* Sr3Fe2CuO8 (Pmmm, #47): CHGNet 0.3.0 (machine-learned potential) incompressibility 107 GPa
* ordered AlP0.25As0.75 (Amm2, #38): GFN1-xTB (tight binding) incompressibility 68 GPa
* scheelite-type PbWO4 (I41/a): PBEsol incompressibility 75 GPa; vs experiment: bulk modulus = 64 GPa (single crystal, high-pressure single-crystal X-ray diffraction)
* InGaPSb (P3m1, #156): SevenNet-0 (machine-learned potential) incompressibility 46 GPa
* TiPdNi2Ge2 (P4mm, #99): HSE06 incompressibility 156 GPa
* BaSrTl4O4 (P2/m, #10): rVV10 incompressibility 39 GPa
* Sc5Mn4Cu (P4/mmm, #123): SevenNet-0 (machine-learned potential) incompressibility 59 GPa
* CoCN2 (P63/mmc, #194): LDA incompressibility 208 GPa
* ordered GeS0.75Te0.25 (C2/m, #12): PET-OMat-S (machine-learned potential) incompressibility 53 GPa
* HfCrN (P4/nmm): PET-OMat-S (machine-learned potential) incompressibility 231 GPa
* ordered Ta0.25Nb0.75N (C2/m, #12): PET-OMat-S (machine-learned potential) incompressibility 331 GPa
* Zn4N (Pm-3m): PET-OMAD-S (machine-learned potential) incompressibility 99 GPa
* Cd3Zn4SSe6 (Cm): PET-OMat-S (machine-learned potential) incompressibility 51 GPa
* TiCuB (R-3m, #166): PET-OMat-S (machine-learned potential) incompressibility 147 GPa
* Sc8Ge2N2Se3S (C2/m, #12): PET-OMAD-S (machine-learned potential) incompressibility 100 GPa
* Cd5MnPt6 (Immm, #71): r²SCAN incompressibility 160 GPa